Experiment gives Y (P63/mmc) a band gap of 0 eV (α, a metal, no gap). With WC, we obtain for hcp Y [#194] a theoretical band gap of 0.0 eV.
With HSE06, we obtain for B3N2As [#119] (-1.6% isotropic strain within the (001) plane) a theoretical band gap of 1.2 eV.
In the lab, unstrained Pt3In (Cu3Au type, Pm-3m) shows a band gap of 0 eV (a metal, no gap). Calculations on L12 Pt3In [Pm-3m] (-0.5% biaxial strain in the (001) plane) with vdW-DF-C09 yield a theoretical band gap of 0.0 eV.
When Rb (Im-3m) is measured, the band gap is 0 eV (a metal, no gap). With PBE+SOC, we obtain for body-centered cubic Rb a theoretical band gap of 0.0 eV.
Calculations on NaH [#225] with HSE06@PBE yield a theoretical band gap of 4.9 eV.
Measurements on SiC (P63mc) find a band gap of 2.86 eV (6H, 300 K). Calculations on 6H-SiC [#186] (initialized in the P63mc phase) with HSEsol yield a theoretical band gap of 2.9 eV.
Calculations on AuAgCd2 [#225] with LDA yield a theoretical band gap of 0.0 eV.
Calculations on rock-salt MgS [#225] (uniaxially strained by -1.5% along [110]) with GW (G₀W₀@PBEsol) yield a theoretical band gap of 4.1 eV.
With r2SCAN, we obtain for Ca2N [#166] a theoretical band gap of 0.0 eV.
With GW (G₀W₀@LDA), we obtain for antifluorite Na2Te a theoretical band gap of 3.4 eV.
Calculations on CaSiO3 [#167] with SCAN yield a theoretical band gap of 4.2 eV.
With vdW-DF-C09, we obtain for SrGaGeH [#156] a theoretical band gap of 0.3 eV.
With HSE06, we obtain for Pb2ZnSe2Te [#139] a theoretical band gap of 0.0 eV.
With HSE06@PBE, we obtain for scheelite-type HfGeO4 a theoretical band gap of 6.2 eV.
With HSE06@PBE, we obtain for cristobalite-type BPO4 a theoretical band gap of 9.6 eV.
Calculations on SrAs [#189] with PBEsol yield a theoretical band gap of 0.0 eV.
Calculations on ordered Mg0.5Zn0.5Te [#186] with PBEsol yield a theoretical band gap of 1.3 eV.
Experiment gives MgO (Fm-3m) at ambient pressure a band gap of 7.8 eV (direct). With HSEsol, we obtain for MgO (at a pressure of 3 GPa) a theoretical band gap of 6.6 eV.
In experiments on In0.5Al0.5P (zincblende random alloy, F-43m), the smallest direct gap is 2.6 eV (film, low-temperature optical absorption). Calculations on ordered In0.5Al0.5P [#156] (+0.8% isotropic strain within the (0001) plane) with GW (G₀W₀@PBE) yield a theoretical band gap of 2.2 eV.
In experiments on unstrained GaAs (cubic, F-43m), the band gap is 1.42 eV (direct). With WC, we obtain for zinc-blende GaAs [F-43m] (-4.5% biaxial strain in the (111) plane) a theoretical band gap of 0.4 eV.
Experimentally, SnO2 (tetragonal, P42/mnm) has a band gap of 3.6 eV. With PBEsol, we obtain for anatase-type SnO2 [#141] a theoretical band gap of 1.5 eV.
With PBEsol, we obtain for SrMg2N2 [#164] (uniaxially strained by +1.6% along [11-20]) a theoretical band gap of 1.7 eV.
Calculations on LiBeAs [#129] (in the LiBeP lattice) with rSCAN yield a theoretical band gap of 1.4 eV.
In the lab, unstrained TaGeSi (phase not stated) shows a band gap of 0 eV (metallic, no gap). With PBE, we obtain for TaGeSi [#129] (in the WGeSi lattice) a theoretical band gap of 0.0 eV.